Relaxed structures from a DFT study of interstitial Co in Sb2S3 (Pnma)

They can include metastable forms and reference structures, such as a clean host or a free molecule. Learned potentials proposed many of the starting structures, and made any amorphous part.

A periodic cell (CoS36Sb24, charge +3), relaxed in r2SCAN+rVV10 with forces of up to 0.21 eV/Å left:
61
Lattice="0 0 -11.2231 0 -11.4668 0 -11.522 0 0" pbc="T T T"
Sb -7.532 -10.257 -11.019
Sb -9.481 -6.945 -10.377
Sb -5.643 -6.92 -10.362
Sb -1.796 -6.877 -10.271
S -2.017 -1.639 -10.349
S -9.701 -1.526 -10.22
S -5.872 -1.537 -10.24
S -9.537 -9.256 -9.429
S -5.61 -9.233 -9.446
Co -1.99 -11.219 -9.305
Sb -4.003 -2.725 -9.011
Sb -0.049 -2.747 -9.03
S -1.756 -9.035 -8.917
Sb -7.774 -2.638 -8.941
S -7.571 -6.312 -8.624
S -11.342 -6.237 -8.567
S -3.81 -6.224 -8.577
S -3.581 -0.407 -7.915
S -0.418 -0.425 -7.859
S -7.766 -0.513 -7.485
Sb -3.745 -8.268 -7.052
Sb -11.366 -8.273 -7.042
Sb -7.565 -8.275 -7.025
S -9.77 -3.356 -6.799
S -5.749 -3.33 -6.788
S -2.02 -3.455 -6.706
S -1.802 -7.209 -5.814
Sb -2.016 -1.156 -5.799
S -9.36 -7.156 -5.706
S -5.706 -7.184 -5.736
Sb -9.628 -1.183 -5.697
Sb -5.98 -1.139 -5.709
Sb -3.976 -4.498 -4.964
Sb -0.127 -4.519 -4.994
Sb -7.822 -4.627 -4.881
S -11.438 -10.049 -4.516
S -3.78 -10.041 -4.544
S -7.577 -10.104 -4.354
S -7.774 -2.086 -4.118
S -0.088 -2.228 -4.017
S -3.925 -2.245 -3.938
Sb -5.645 -8.893 -3.274
Sb -1.836 -8.937 -3.318
Sb -9.542 -8.931 -3.201
S -1.995 -5.198 -3.246
S -9.64 -5.083 -3.185
S -5.947 -5.09 -3.198
S -1.832 -10.989 -1.79
Sb -2.012 -3.173 -1.832
S -9.586 -10.979 -1.66
S -5.519 -10.949 -1.624
Sb -9.663 -3.16 -1.475
Sb -5.866 -3.142 -1.516
S -7.585 -8.065 -0.921
S -11.514 -8.038 -0.841
S -3.612 -7.995 -0.839
S -3.897 -4.286 -0.456
S -0.071 -4.321 -0.418
S -7.748 -4.345 -0.302
Sb -3.675 -10.294 -0.095
Sb -11.371 -10.337 -0.023

A periodic cell (CoS36Sb24, charge +1, atomic moments summing to 1.9 μB), relaxed in r2SCAN+rVV10 with forces of up to 0.17 eV/Å left:
61
Lattice="0 0 -11.2231 0 -11.4668 0 -11.522 0 0" pbc="T T T"
Sb -3.841 -10.306 -11.205
Sb -0.01 -10.331 -11.209
Sb -9.554 -6.933 -10.451
Sb -5.655 -6.927 -10.468
Sb -1.842 -6.912 -10.476
S -5.621 -1.423 -10.334
S -9.556 -1.696 -10.182
S -1.942 -1.474 -10.187
S -9.536 -9.195 -9.48
S -5.716 -9.19 -9.486
S -1.866 -9.179 -9.478
Co -7.548 -0.79 -9.46
Sb -7.898 -3.239 -9.039
Sb -3.869 -2.556 -8.929
Sb -0.104 -2.586 -8.808
S -11.466 -6.251 -8.705
S -7.626 -6.323 -8.7
S -3.775 -6.249 -8.712
S -3.827 -0.533 -7.404
S -0.002 -0.507 -7.432
S -7.625 -0.334 -7.314
Sb -11.458 -8.275 -7.18
Sb -3.776 -8.272 -7.195
Sb -7.619 -8.343 -7.121
S -9.534 -3.405 -6.766
S -5.763 -3.428 -6.662
S -1.875 -3.423 -6.64
S -9.535 -7.204 -5.898
S -5.687 -7.199 -5.91
S -1.851 -7.197 -5.915
Sb -5.736 -1.151 -5.672
Sb -9.534 -1.138 -5.736
Sb -1.906 -1.156 -5.636
Sb -7.64 -4.559 -4.892
Sb -3.843 -4.573 -4.901
Sb -0.035 -4.599 -4.832
S -11.496 -10.068 -4.566
S -3.822 -10.054 -4.548
S -7.658 -10 -4.545
S -11.469 -2.313 -3.911
S -7.682 -2.293 -3.922
S -3.814 -2.302 -3.917
Sb -1.896 -8.972 -3.294
Sb -9.6 -8.935 -3.318
Sb -5.72 -8.909 -3.295
S -5.731 -5.199 -3.155
S -9.559 -5.237 -3.135
S -1.9 -5.208 -3.146
S -9.549 -10.968 -1.767
S -1.876 -10.974 -1.754
S -5.74 -10.943 -1.77
Sb -9.581 -3.2 -1.686
Sb -5.669 -3.152 -1.639
Sb -1.853 -3.17 -1.578
S -11.48 -8.068 -0.98
S -7.638 -8.006 -1.029
S -3.791 -8.034 -1.005
S -11.475 -4.302 -0.368
S -7.597 -4.316 -0.387
S -3.788 -4.3 -0.38
Sb -7.673 -10.27 -0.118

A periodic cell (CoS36Sb24, charge +1, atomic moments summing to 1.9 μB), relaxed in r2SCAN+rVV10 with forces of up to 0.13 eV/Å left:
61
Lattice="0 0 -11.2231 0 -11.4668 0 -11.522 0 0" pbc="T T T"
Sb -9.592 -6.912 -10.491
Sb -5.778 -6.893 -10.411
Sb -1.892 -6.889 -10.405
S -5.772 -1.481 -10.16
S -1.946 -1.489 -10.161
S -9.621 -1.429 -10.219
S -9.607 -9.164 -9.477
S -5.748 -9.17 -9.473
S -1.933 -9.17 -9.475
Sb -11.521 -2.589 -9.009
Sb -7.704 -2.588 -9.013
Sb -3.855 -2.574 -8.81
S -11.515 -6.253 -8.694
S -7.682 -6.246 -8.691
S -3.836 -6.235 -8.682
S -11.484 -0.599 -7.39
S -7.722 -0.594 -7.396
S -3.846 -0.542 -7.371
Sb -11.509 -8.277 -7.166
Sb -7.658 -8.278 -7.18
Sb -3.825 -8.273 -7.176
S -5.753 -3.457 -6.621
S -1.92 -3.452 -6.624
S -9.59 -3.518 -6.54
S -9.582 -7.184 -5.911
S -5.742 -7.195 -5.9
S -1.902 -7.191 -5.899
Sb -9.599 -1.146 -5.687
Sb -5.768 -1.188 -5.612
Sb -1.909 -1.189 -5.606
Sb -11.434 -4.59 -4.882
Sb -7.714 -4.582 -4.898
Sb -3.81 -4.543 -4.902
S -7.715 -10.057 -4.572
S -0.017 -10.057 -4.571
S -3.863 -10.049 -4.583
S -7.634 -2.346 -3.856
S -3.84 -2.279 -3.895
S -0.032 -2.341 -3.866
Sb -9.622 -8.957 -3.297
Sb -5.784 -8.954 -3.331
Sb -1.941 -8.95 -3.331
S -9.585 -5.21 -3.107
S -5.708 -5.193 -3.028
S -1.948 -5.171 -3.037
Co -3.82 -5.993 -1.967
S -9.608 -10.955 -1.759
S -5.771 -10.964 -1.772
S -1.926 -10.963 -1.776
Sb -9.575 -3.143 -1.613
Sb -5.796 -3.092 -1.601
Sb -1.84 -3.075 -1.585
S -7.683 -8.017 -0.998
S -3.86 -8.028 -1.036
S -0.001 -8.013 -0.996
S -3.804 -4.291 -0.403
S -11.479 -4.245 -0.33
S -7.675 -4.248 -0.33
Sb -3.853 -10.374 -0.049
Sb -7.701 -10.281 -0.009
Sb -0.015 -10.276 -0.008

A periodic cell (CoS36Sb24, charge +1, atomic moments summing to 1.9 μB), relaxed in r2SCAN+rVV10 with forces of up to 0.17 eV/Å left:
61
Lattice="0 0 -11.2231 0 -11.4668 0 -11.522 0 0" pbc="T T T"
Sb -9.619 -6.95 -10.605
Sb -5.805 -6.884 -10.38
Sb -1.889 -6.863 -10.427
S -9.629 -1.437 -10.195
S -5.773 -1.451 -10.126
S -1.933 -1.454 -10.137
S -5.666 -9.192 -9.587
S -1.942 -9.171 -9.555
S -9.57 -9.168 -9.522
Sb -0.013 -2.585 -8.987
Sb -7.702 -2.567 -8.945
S -11.504 -6.264 -8.762
S -7.621 -6.261 -8.75
Sb -3.872 -2.563 -8.802
S -3.84 -6.222 -8.693
S -11.484 -0.612 -7.361
S -7.725 -0.571 -7.382
S -3.834 -0.542 -7.341
Sb -11.477 -8.299 -7.237
Sb -7.619 -8.306 -7.175
Sb -3.795 -8.27 -7.19
S -5.768 -3.465 -6.624
S -1.924 -3.48 -6.571
S -9.574 -3.543 -6.521
S -9.536 -7.167 -6.009
S -1.856 -7.186 -5.968
S -5.716 -7.191 -5.92
Sb -9.634 -1.173 -5.659
Sb -5.783 -1.213 -5.63
Sb -1.92 -1.218 -5.576
Sb -7.809 -4.568 -4.875
Sb -3.863 -4.59 -4.789
Sb -0.054 -4.61 -4.816
S -11.422 -10.088 -4.688
S -7.686 -10.056 -4.655
S -3.83 -10.042 -4.62
S -3.848 -2.295 -3.86
S -0.017 -2.341 -3.85
S -7.63 -2.361 -3.796
Sb -9.588 -8.974 -3.385
Sb -5.755 -8.962 -3.362
Sb -1.878 -8.998 -3.37
S -9.616 -5.215 -3.083
S -1.959 -5.22 -3.029
S -5.653 -5.207 -2.931
S -9.583 -10.964 -1.818
S -5.784 -10.995 -1.837
S -1.834 -11.011 -1.839
Sb -9.582 -3.157 -1.576
Sb -5.809 -3.056 -1.589
Sb -1.862 -3.129 -1.576
S -3.643 -8.215 -1.343
Co -4.366 -6.167 -1.223
S -11.504 -8.017 -1.031
S -7.662 -8.028 -1.026
S -11.488 -4.273 -0.307
S -7.664 -4.241 -0.312
S -3.798 -4.19 -0.285
Sb -3.875 -10.372 -0.095
Sb -7.715 -10.309 -0.076
Sb -0.006 -10.302 -0.057

A periodic cell (CoS36Sb24, charge -3), relaxed in r2SCAN+rVV10 with forces of up to 0.14 eV/Å left:
61
Lattice="0 0 -11.2231 0 -11.4668 0 -11.522 0 0" pbc="T T T"
Sb -11.506 -10.46 -11.195
Sb -7.647 -10.32 -11.184
Sb -3.823 -10.445 -11.149
Sb -1.944 -6.993 -10.591
Sb -5.729 -6.957 -10.542
S -5.912 -1.259 -10.454
Sb -9.635 -6.897 -10.409
S -9.765 -1.342 -10.352
S -1.856 -1.311 -10.318
Co -3.915 -1.076 -9.633
S -5.81 -9.204 -9.478
S -9.605 -9.164 -9.426
S -1.901 -9.19 -9.443
Sb -7.222 -3.065 -9.303
Sb -4.259 -3.453 -9.13
Sb -11.511 -2.454 -9.049
S -3.859 -6.403 -8.732
S -7.687 -6.25 -8.697
S -11.497 -6.212 -8.699
S -3.885 -0.482 -7.589
S -11.481 -0.471 -7.406
S -7.695 -0.537 -7.405
Sb -11.492 -8.218 -7.191
Sb -7.655 -8.257 -7.147
Sb -3.8 -8.349 -7.1
S -9.608 -3.425 -6.466
S -5.75 -3.396 -6.463
S -1.89 -3.427 -6.545
S -9.567 -7.15 -5.876
S -5.715 -7.154 -5.902
S -1.909 -7.133 -5.92
Sb -2.061 -1.102 -5.783
Sb -5.776 -1.018 -5.824
Sb -9.54 -1.082 -5.735
Sb -3.814 -4.477 -4.802
Sb -11.513 -4.449 -4.782
Sb -7.713 -4.478 -4.739
S -3.851 -9.972 -4.516
S -0.048 -9.972 -4.513
S -7.685 -9.95 -4.485
S -3.796 -2.209 -3.821
S -7.665 -2.223 -3.723
S -0.021 -2.249 -3.685
Sb -9.651 -8.89 -3.22
Sb -5.771 -8.861 -3.224
Sb -1.925 -8.888 -3.195
S -1.944 -5.151 -3.006
S -9.574 -5.149 -2.989
S -5.739 -5.125 -3.05
S -9.617 -10.952 -1.788
S -1.939 -10.961 -1.745
S -5.742 -10.912 -1.735
Sb -5.698 -2.967 -1.728
Sb -1.888 -3.065 -1.554
Sb -9.669 -3.009 -1.569
S -7.672 -8.019 -1.019
S -0.015 -8.045 -1.007
S -3.829 -7.87 -1.026
S -3.87 -4.294 -0.315
S -11.516 -4.231 -0.287
S -7.579 -4.21 -0.338

A periodic cell (CoS36Sb24, charge -2, atomic moments summing to 1 μB), relaxed in r2SCAN+rVV10:
61
Lattice="0 0 -11.2231 0 -11.4668 0 -11.522 0 0" pbc="T T T"
Sb -7.689 -10.447 -11.129
Sb -9.608 -7.009 -10.39
Sb -1.971 -6.965 -10.368
Sb -5.733 -6.962 -10.336
S -9.585 -1.535 -10.084
S -5.744 -1.545 -10.075
S -1.919 -1.538 -10.114
S -5.748 -9.26 -9.444
S -9.645 -9.231 -9.3
S -1.9 -9.154 -9.232
Sb -7.662 -2.656 -8.827
Sb -3.796 -2.66 -8.809
Sb -0.013 -2.601 -8.807
S -7.644 -6.345 -8.621
S -3.915 -6.287 -8.62
S -11.515 -6.242 -8.603
S -11.514 -0.553 -7.362
S -3.806 -0.597 -7.378
Sb -0.078 -8.368 -7.349
S -7.685 -0.6 -7.34
Sb -7.615 -8.405 -7.065
Sb -3.848 -8.397 -7.066
S -5.727 -3.465 -6.557
S -1.895 -3.48 -6.57
S -9.584 -3.455 -6.54
S -9.536 -7.169 -5.97
S -1.974 -7.238 -5.89
S -5.771 -7.192 -5.81
Sb -9.62 -1.18 -5.558
Sb -5.807 -1.15 -5.555
Sb -1.987 -1.125 -5.592
S -3.68 -10.237 -4.81
Sb -7.598 -4.57 -4.813
Sb -3.764 -4.557 -4.84
Sb -11.463 -4.621 -4.719
S -7.578 -10.167 -4.613
S -0.004 -10.03 -4.552
S -7.637 -2.268 -3.854
S -11.48 -2.321 -3.765
S -3.81 -2.295 -3.837
Sb -10.28 -7.96 -3.662
Sb -1.987 -9.023 -3.539
Sb -5.967 -8.787 -3.396
S -5.719 -5.191 -3.051
S -1.883 -5.224 -3.037
S -9.502 -5.114 -3.019
Co -8.373 -9.236 -2.75
S -1.924 -10.992 -1.79
S -9.515 -10.934 -1.759
S -5.755 -10.916 -1.697
Sb -5.71 -3.205 -1.479
Sb -1.868 -3.183 -1.537
Sb -9.56 -3.085 -1.442
S -7.825 -8.171 -0.876
S -0.039 -8.061 -0.851
S -3.767 -8.04 -0.856
S -11.456 -4.301 -0.287
S -7.637 -4.314 -0.256
S -3.788 -4.335 -0.285
Sb -11.455 -10.416 -0.16
Sb -3.873 -10.355 -0.048

A periodic cell (CoS36Sb24, charge -2, atomic moments summing to 1 μB), relaxed in r2SCAN+rVV10 with forces of up to 0.21 eV/Å left:
61
Lattice="0 0 -11.2231 0 -11.4668 0 -11.522 0 0" pbc="T T T"
Sb -0.039 -10.193 -11.213
Co -3.926 -8.872 -10.893
Sb -2.16 -6.963 -10.47
Sb -5.499 -6.855 -10.359
Sb -9.585 -6.792 -10.271
S -5.828 -1.493 -10.094
S -1.902 -1.499 -10.104
S -9.621 -1.438 -10.118
S -9.612 -9.176 -9.52
S -2.089 -9.195 -9.466
S -5.633 -9.091 -9.336
Sb -11.488 -2.597 -8.826
Sb -7.75 -2.588 -8.83
Sb -3.868 -2.564 -8.834
S -11.442 -6.191 -8.636
S -7.831 -6.144 -8.564
S -3.78 -6.057 -8.496
S -11.506 -0.542 -7.361
S -7.702 -0.531 -7.359
S -3.844 -0.511 -7.363
Sb -11.509 -8.19 -7.095
Sb -7.672 -8.197 -7.107
Sb -3.816 -8.17 -7.13
S -5.765 -3.407 -6.572
S -1.906 -3.402 -6.568
S -9.585 -3.419 -6.523
S -5.793 -7.078 -5.897
S -1.84 -7.066 -5.875
S -9.603 -7.157 -5.786
Sb -9.604 -1.072 -5.568
Sb -5.778 -1.125 -5.599
Sb -1.907 -1.127 -5.593
Sb -11.501 -4.498 -4.802
Sb -7.694 -4.503 -4.806
Sb -3.834 -4.527 -4.777
S -11.368 -10.109 -4.682
S -7.79 -10.081 -4.664
S -3.863 -9.934 -4.629
S -3.833 -2.241 -3.853
S -7.651 -2.246 -3.809
S -0.018 -2.233 -3.821
Sb -9.599 -8.962 -3.429
Sb -5.72 -8.883 -3.219
Sb -1.975 -8.892 -3.228
S -9.591 -5.147 -3.047
S -5.74 -5.131 -3.047
S -1.905 -5.134 -3.048
S -5.867 -11.082 -1.979
S -1.824 -11.083 -1.979
S -9.582 -10.909 -1.681
S -3.808 -7.973 -1.682
Sb -9.579 -3.133 -1.509
Sb -5.732 -3.112 -1.499
Sb -1.905 -3.129 -1.479
S -7.521 -7.962 -0.976
S -0.152 -7.991 -1.006
Sb -3.852 -11.277 -0.451
S -11.482 -4.263 -0.27
S -7.663 -4.264 -0.278
S -3.823 -4.261 -0.239
Sb -7.702 -10.184 -0.024

A periodic cell (CoS36Sb24, charge -2, atomic moments summing to 0.7 μB), relaxed in r2SCAN+rVV10 with forces of up to 0.14 eV/Å left:
61
Lattice="0 0 -11.2231 0 -11.4668 0 -11.522 0 0" pbc="T T T"
Sb -5.683 -6.872 -10.804
Co -4.615 -9.186 -10.516
Sb -2.028 -6.885 -10.539
Sb -9.63 -6.936 -10.443
S -5.85 -1.539 -10.111
S -1.937 -1.497 -10.113
S -9.675 -1.429 -10.129
S -9.597 -9.218 -9.566
S -2.404 -9.117 -9.565
Sb -7.797 -2.597 -8.856
Sb -3.866 -2.647 -8.868
Sb -0.001 -2.605 -8.864
S -7.699 -6.325 -8.815
S -0.062 -6.276 -8.787
S -3.95 -6.074 -8.825
S -5.547 -9.535 -8.583
S -7.741 -0.568 -7.354
S -3.816 -0.627 -7.351
Sb -3.878 -8.139 -7.319
S -0.029 -0.577 -7.347
Sb -7.719 -8.272 -7.245
Sb -0.025 -8.182 -7.051
S -9.625 -3.459 -6.558
S -5.79 -3.465 -6.597
S -1.925 -3.486 -6.547
S -9.628 -7.087 -5.912
S -5.898 -7.135 -5.919
S -1.675 -6.961 -5.725
Sb -5.777 -1.181 -5.653
Sb -9.636 -1.198 -5.571
Sb -1.906 -1.2 -5.578
S -3.876 -9.949 -4.768
Sb -7.725 -4.573 -4.796
Sb -3.862 -4.562 -4.797
Sb -0.061 -4.609 -4.803
S -7.79 -10.001 -4.586
S -0.064 -9.985 -4.614
S -3.877 -2.285 -3.853
S -7.704 -2.285 -3.843
S -0.019 -2.27 -3.816
Sb -5.788 -8.848 -3.489
Sb -1.995 -8.88 -3.391
Sb -9.654 -8.96 -3.195
S -5.778 -5.152 -3.057
S -9.604 -5.209 -3.029
S -1.952 -5.127 -3.031
S -5.828 -11.106 -2.147
S -1.938 -11.004 -1.978
S -9.674 -11 -1.778
Sb -9.61 -3.15 -1.567
Sb -5.776 -3.109 -1.521
Sb -1.895 -3.058 -1.529
S -7.651 -7.987 -1.218
S -3.916 -7.988 -1.071
S -0.08 -8.041 -1.026
Sb -3.917 -11.267 -0.483
S 0.001 -4.25 -0.3
S -7.699 -4.239 -0.283
S -3.817 -4.185 -0.31
Sb -11.332 -10.282 -0.045
Sb -6.933 -10.062 -0.016

A periodic cell (CoS72Sb48, charge -5), relaxed in r2SCAN+rVV10:
121
Lattice="0 11.4668 -11.2231 0 -11.4668 -11.2231 -11.522 0 -11.2231" pbc="T T T"
S -11.513 -0.479 -29.818
Sb -9.472 -1.113 -28.103
Sb -11.495 -4.463 -27.239
S -7.703 1.43 -27.01
S -7.636 -2.209 -26.354
S -11.511 -2.223 -26.268
Sb -9.6 2.595 -25.802
S -9.665 6.344 -25.557
S -9.525 -5.035 -25.526
S -5.677 0.583 -24.257
S -9.55 0.564 -24.239
Sb -9.585 -3.047 -23.954
Sb -5.728 -3.149 -23.773
S -7.651 3.495 -23.425
S -11.462 -8.032 -23.296
S -11.48 -4.254 -22.786
Sb -11.508 -10.433 -22.682
S -7.736 -4.282 -22.734
Sb -3.79 1.187 -22.555
S -7.498 7.142 -22.582
Sb -11.519 1.19 -22.488
Sb -7.638 1.2 -22.506
Sb -9.576 4.578 -21.7
Sb -5.811 4.597 -21.656
Sb -9.605 -6.896 -21.633
S -5.76 -1.414 -21.366
S -9.577 -1.459 -21.336
S -1.881 -1.413 -21.262
S -9.624 10.039 -21.305
S -9.595 2.265 -20.789
S -5.799 2.313 -20.63
S -1.953 2.341 -20.589
S -9.555 -9.096 -20.518
Sb -7.562 8.844 -20.16
Sb -3.946 -2.63 -20.147
Sb -11.489 -2.578 -20.043
Sb -7.735 -2.594 -19.979
S -3.778 -6.304 -19.862
S -7.637 -6.211 -19.86
S -7.735 5.174 -19.897
S -3.854 5.246 -19.884
Sb -0.005 -2.633 -19.825
S -7.71 10.96 -18.677
S -11.484 -0.507 -18.631
S -7.652 -0.49 -18.607
S -3.812 -0.509 -18.638
Sb -7.731 -8.322 -18.538
Sb -11.445 3.027 -18.498
Sb -3.807 3.156 -18.491
Sb -0.013 3.181 -18.494
Sb -7.631 3.072 -18.352
S -9.536 -3.452 -17.996
S -5.742 -3.412 -17.869
S -1.871 -3.393 -17.872
S -9.598 8.08 -17.855
S -5.745 8.067 -17.904
S -9.595 -7.263 -17.15
S -9.642 4.363 -17.217
S -5.713 -7.184 -17.141
S -1.952 4.234 -17.14
S -5.792 4.266 -17.145
Sb -2 -1.119 -16.886
Sb -5.614 10.352 -16.872
Sb -5.839 -1.142 -16.8
Sb -9.596 -1.046 -16.82
Sb -7.886 -4.545 -16.063
S -3.983 -10.054 -15.981
Sb -4.005 -4.565 -16.024
S -7.602 1.413 -15.991
Sb -3.682 6.925 -15.995
Sb -7.499 6.974 -16.023
S -3.864 1.437 -15.759
S -0.015 1.448 -15.734
Co -9.66 1.115 -15.271
S -3.814 9.256 -15.161
S -3.826 -2.279 -15.121
S -7.691 -2.244 -15.149
Sb -1.41 -8.315 -14.931
Sb -9.998 3.483 -14.783
Sb -5.7 -8.895 -14.729
Sb -5.848 2.573 -14.626
Sb -1.954 2.58 -14.542
S -5.809 -5.193 -14.312
S -1.913 -5.178 -14.325
S -5.685 6.327 -14.282
S -1.879 6.352 -14.3
S -9.624 0.491 -13.214
S -1.89 -10.912 -13.013
S -5.825 0.556 -13.018
S -1.97 0.552 -12.993
Sb -1.906 -3.157 -12.779
Sb -5.792 -3.21 -12.632
Sb -10.08 -2.522 -12.337
S -0.005 3.447 -12.254
Sb -1.472 8.987 -12.325
S -7.718 3.492 -12.164
S -3.867 3.468 -12.186
S -3.815 -7.961 -12.148
S -3.771 -4.311 -11.526
Sb -7.764 1.169 -11.394
S -0.045 7.141 -11.365
S -4.045 7.146 -11.296
Sb -3.876 1.202 -11.234
Sb -1.982 -6.907 -10.436
Sb -5.704 4.58 -10.393
Sb -1.922 4.584 -10.415
S -1.884 -1.462 -10.156
S -5.745 -1.431 -10.19
S -1.874 2.266 -9.487
S -5.733 2.282 -9.396
Sb -3.779 -2.539 -8.84
S -0.008 5.166 -8.697
S -0.009 -6.215 -8.65
S -3.844 -0.467 -7.461
Sb -3.93 3.026 -7.11
S -1.945 -3.397 -6.73
S -1.815 4.266 -5.967
Sb -1.838 -1.152 -5.607
S -0.118 1.335 -4.895
Sb -0.022 -4.67 -4.71
S 0.001 -2.25 -4.031

A periodic cell (CoS72Sb48, charge -5), relaxed in r2SCAN+rVV10:
121
Lattice="0 11.4668 -11.2231 0 -11.4668 -11.2231 -11.522 0 -11.2231" pbc="T T T"
Sb -11.479 3.202 -29.612
Sb -9.509 -1.166 -27.994
S -11.484 1.548 -27.009
S -7.662 1.476 -26.958
S -7.57 -2.196 -26.535
S -11.182 -2.012 -26.292
Sb -9.571 2.629 -25.703
S -9.622 6.323 -25.562
S -9.125 -5.198 -25.409
Co -10.764 -3.67 -24.857
S -5.708 0.543 -24.173
S -9.603 0.572 -24.21
Sb -8.887 -2.366 -23.716
Sb -5.77 -2.896 -23.591
S -7.666 3.42 -23.466
S -11.413 -4.541 -22.866
S -7.792 7.182 -22.76
Sb -11.441 -10.424 -22.619
S -7.533 -4.299 -22.632
Sb -7.64 1.165 -22.475
Sb -3.785 1.211 -22.343
Sb -9.575 -6.921 -21.725
Sb -9.516 4.574 -21.561
Sb -5.684 4.596 -21.612
S -9.531 -1.45 -21.394
S -1.909 -1.471 -21.381
S -9.622 9.998 -21.362
S -5.698 -1.487 -21.333
S -9.563 -9.184 -20.716
S -9.614 2.26 -20.711
S -5.722 2.24 -20.649
S -1.922 2.337 -20.619
Sb -11.511 -2.583 -20.176
S -3.82 -6.261 -19.953
Sb -11.479 8.946 -19.978
S -11.466 -6.254 -19.938
S -7.657 -6.254 -19.942
Sb -7.548 -2.608 -19.945
Sb -3.632 -2.601 -19.892
S -11.511 5.221 -19.918
S -7.694 5.176 -19.869
S -3.869 5.236 -19.887
Sb -7.741 8.913 -19.947
S -7.5 11.092 -18.834
S -11.46 -0.506 -18.749
S -7.613 -0.499 -18.62
S -3.773 -0.494 -18.577
S -0.041 -0.471 -18.582
Sb -7.664 -8.27 -18.453
Sb -3.755 3.159 -18.505
Sb -7.598 3 -18.212
S -5.644 8.122 -18.062
S -9.48 8.171 -18.072
S -9.588 -3.368 -17.895
S -5.762 -3.38 -17.911
S -1.868 -3.43 -17.876
S -9.59 4.369 -17.254
S -5.755 -7.193 -17.171
S -1.988 -7.23 -17.204
S -5.731 4.282 -17.169
S -1.881 4.318 -17.195
S -9.554 -7.141 -17.15
Sb -5.657 10.406 -17.138
Sb -5.645 -1.117 -16.859
Sb -9.576 -1.132 -16.842
Sb -1.7 -1.281 -16.703
Sb -3.83 7.002 -16.05
Sb -7.721 -4.526 -15.996
S -7.518 1.5 -15.961
Sb -7.52 6.891 -16.005
Sb -3.93 -4.619 -15.933
S -3.898 -10.09 -15.803
S -3.775 1.462 -15.816
Sb -0.142 -5.242 -15.36
S -11.504 -2.203 -15.172
S -3.779 9.313 -15.247
S -3.817 -2.318 -15.086
S -7.717 -2.215 -15.129
Sb -10.118 3.737 -14.842
Sb -1.956 -8.942 -14.67
Sb -5.749 2.62 -14.729
Sb -5.743 -8.922 -14.494
Sb -1.903 2.57 -14.492
S -1.913 6.353 -14.371
S -5.856 -5.192 -14.31
S -5.658 6.425 -14.347
S -2.369 -5.507 -14.111
S -5.798 0.577 -13.095
S -1.885 -10.936 -13.03
S -1.937 0.524 -13.035
S -9.61 0.613 -13.033
Sb -1.584 -3.296 -12.815
Sb -9.639 -3.122 -12.749
Sb -1.928 8.329 -12.669
Sb -5.794 -3.109 -12.544
S -0.018 3.433 -12.26
S -7.667 3.467 -12.205
S -3.822 3.47 -12.224
S -3.815 -8.016 -12.138
S -0.026 -8.017 -12.133
S -0.007 7.143 -11.573
S -3.737 7.127 -11.49
Sb -3.97 1.14 -11.353
S -4.193 -4.424 -11.293
Sb -7.808 1.132 -11.344
Sb -0.028 1.202 -11.229
Sb -5.815 4.529 -10.562
Sb -1.813 -6.895 -10.511
Sb -1.953 4.581 -10.464
S -1.779 -1.503 -10.357
S -5.588 -1.408 -10.353
S -5.744 2.308 -9.486
S -1.904 2.316 -9.435
Sb -3.801 -2.611 -9.141
S -3.708 -0.458 -7.589
Sb -0.104 3.132 -7.262
Sb -3.902 3.152 -7.292
S -1.836 -3.386 -6.7
Sb -1.918 -1.092 -5.765
Sb -0.049 -4.467 -4.924
S -0.019 1.601 -4.621
